Simulation summary

[r2SCAN meta-GGA] bct Sn in #139: bulk modulus = 51 GPa; vs experimental value: bulk modulus 56.65 GPa (body-centered tetragonal, high-pressure phase, extrapolated to zero pressure, diamond anvil XRD)
[rVV10] CS14 in R-3m, +3% biaxial strain in the (0001) plane: hole mass (harmonic mean over directions) = 2.682 m_e, energy relative to the unstrained cell = 3.055 meV/atom, mean in-plane stress, positive in tension = 0.596 GPa
[PET-OMat-S (machine-learned potential)] CaGe₂PdPt in #119: lowest optical phonon at the zone centre (negative if imaginary) = 55.55 cm⁻¹
[HSE06 hybrid DFT] BrClGa₂O₆ in #160: bulk modulus = 12 GPa
[CAM-B3LYP+SOC] SrPbCr2O8 in I-4m2 (remark: without LO-TO splitting): highest zone-center phonon frequency = 965 cm-1
[mBEEF] NbTaCo3Ir in R3m: net magnetic moment = 0.78 μB/atom
[DFT (PBEsol)] LaO₄W in #88: formation energy = -2.68 eV/atom
[r2SCAN meta-GGA] B₂TiV in #26, under an applied pressure of 15 GPa: lattice constant a = 2.942 Å, lattice constant b = 4.369 Å, lattice constant c = 5.768 Å, density = 5.394 g/cm³, mean distance to the nearest neighbour = 2.002 Å, shortest distance from B to its first shell of neighbours = 1.763 Å
[PET-OMat-S (machine-learned potential)] Hg₂MgSeTe₃Zn in #39: formation energy = -0.46 eV/atom
[DFT (PBEsol)] zircon-type LuVO4 in I41/amd: volume = 12.7 Å³/atom; vs experimental value: volume 12.80 Å³/atom (298 K, diffraction)
[DD-r2SCANH] O₈Pb₅Sn₃ in #107: calculated band gap = 1.83 eV
[PET-MAD-S 1.6 (machine-learned potential)] CaIn2Po4 in I422: bulk modulus = 25 GPa
[r2SCAN meta-GGA] Al₂MoTi₃ in #65, +3% biaxial (100) strain at constant perpendicular cell length: mean distance to the nearest neighbour = 2.754 Å, shortest distance from Mo to its first shell of neighbours = 2.724 Å, longest distance from Mo to its first shell of neighbours = 2.782 Å
[r2SCAN meta-GGA] Co₄Si₄TiV₃ in #6: mean distance from the Ti site to its 11 nearest neighbours = 2.659 Å
[r2SCAN+SOC] GaSiSnY in #123: volume = 21.1 Å³/atom
[DFT-LDA] CuHfPb in #194: volume = 18.2 Å³/atom